{"compound": "K3Cu3P2", "space_group": "R-3m", "method": "DFT-HSE06", "calculated band gap [eV]": 2.09}
{"compound": "Pt₂ZnP", "space_group": "Pmn2₁, #31", "method": "DFT-r2SCAN", "calculated band gap [eV]": 0.00}
{"compound": "LiRhTiO₄", "space_group": "Imma, #74", "system": "start: r²SCAN", "method": "GW (G₀W₀@r2SCAN)", "calculated band gap [eV]": 2.56}
{"compound": "Sr₃Nb₂O₈", "space_group": "R3̄m, #166", "method": "DFT-r2SCAN", "calculated band gap [eV]": 4.95}
{"compound": "Cs₂Hf₆O₁₃", "space_group": "C2/m, #12", "method": "r2SCANh", "calculated band gap [eV]": 5.83}
{"compound": "Rb₂O₂", "space_group": "P4₂/mnm, #136", "system": "start: HSE06", "method": "GW (G₀W₀@HSE06)", "calculated band gap [eV]": 4.14}
{"compound": "α-BiBr", "space_group": "C2/m", "lab value": "band gap = 0.26 eV (4.2 K, scanning tunnelling spectroscopy away from step edges)", "method": "DFT-HSE06", "calculated band gap [eV]": 1.01}
{"compound": "Ca₂Pd₂Ag", "space_group": "Immm, #71", "method": "DFT-r2SCAN", "calculated band gap [eV]": 0.00}
{"compound": "PrP₃O₉", "space_group": "C222₁, #20", "method": "r2SCAN0", "remark": "4f levels left out", "calculated band gap [eV]": 8.68}
{"compound": "YbHf₂Ta₃Ge₃", "space_group": "I4/mmm, #139", "method": "DFT-r2SCAN", "calculated band gap [eV]": 0.00}
{"compound": "HAsOBr₂", "space_group": "P1̄, #2", "method": "DFT-HSE06", "calculated band gap [eV]": 4.26}
{"compound": "Mg₃Au₂Ga₄", "space_group": "I4/mmm, #139", "method": "DFT-PBE", "calculated band gap [eV]": 0.00}
{"compound": "Cs2SnAs2O6", "space_group": "P-3m1", "method": "DFT-HSE06", "calculated band gap [eV]": 3.80}
{"compound": "Sb₂C₆AsF₉", "space_group": "Pm, #6", "method": "r2SCAN+rVV10", "calculated band gap [eV]": 0.12}
{"compound": "LiAgIn2Te4", "space_group": "I-4", "method": "DD-r2SCANH with spin-orbit coupling", "calculated band gap [eV]": 1.64}
{"compound": "vacancy-ordered double perovskite Cs₂HfI₆", "method": "DFT-HSE06", "calculated band gap [eV]": 3.01}
{"compound": "Zn₃As₂", "space_group": "P4₂/nmc, #137", "lab value": "Zn3As2 (phase not stated): band gap = 0.9 eV", "method": "DD-r2SCANH with spin-orbit coupling", "calculated band gap [eV]": 0.59}
{"compound": "Cs2HgZnCl6", "space_group": "Fm-3m", "method": "DFT-HSE06", "calculated band gap [eV]": 1.63}
{"compound": "SmYN2", "space_group": "R-3m", "method": "DFT-HSE06", "remark": "4f levels left out", "calculated band gap [eV]": 0.82}
{"compound": "TiSeS", "space_group": "P3m1, #156", "method": "HSE06+D3", "calculated band gap [eV]": 0.00}
{"compound": "PbReO4Cl", "space_group": "Pmn21", "method": "DFT-PBE", "calculated band gap [eV]": 3.55}
{"compound": "Cs2AuRhI6", "space_group": "Fm-3m", "method": "DFT-HSE06", "calculated band gap [eV]": 0.00}
{"compound": "HfBF", "space_group": "P3̄m1, #164", "method": "r2SCAN+rVV10", "calculated band gap [eV]": 0.00}
{"compound": "CsAgSiCl₆", "space_group": "P2₁, #4", "method": "DFT-HSE06", "calculated band gap [eV]": 3.86}
{"compound": "Mo₃Te₄", "space_group": "R3̄, #148", "lab value": "band gap = 0 eV (hR15, a metal, no gap)", "method": "DFT-r2SCAN", "calculated band gap [eV]": 0.00}
{"compound": "MnNiAs", "space_group": "P4/nmm, #129", "method": "DFT-r2SCAN", "calculated band gap [eV]": 0.00}
{"compound": "Na₃SnIrO₅", "space_group": "C2/m, #12", "method": "DFT-HSE06", "calculated band gap [eV]": 2.50}
{"compound": "CeScS2", "space_group": "P-3m1", "method": "DFT-PBE", "calculated band gap [eV]": 0.00}
{"compound": "AuAl5Po8", "space_group": "P-42m", "method": "DFT-HSE06", "calculated band gap [eV]": 0.58}
{"compound": "Cs₂LiScI₆", "space_group": "Fm3̄m, #225", "method": "DFT-HSE06", "calculated band gap [eV]": 3.26}
{"compound": "CsCaBi", "space_group": "P63/mmc", "method": "DFT-HSE06", "calculated band gap [eV]": 0.59}
{"compound": "B₂F₄", "space_group": "P2₁/c, #14", "method": "DFT-HSE06", "calculated band gap [eV]": 6.76}